{"formula": "CuMnTiO4", "sg": "Imma", "xc": "PBE+U", "volume [Å³ per atom]": 11.3}
{"formula": "Na3SbS4", "sg": "I-43m", "expt.": "Na3SbS4 (P-421c): volume 23.39 Å³/atom (diffraction)", "xc": "DFT (PBE)", "volume [Å³ per atom]": 24.0}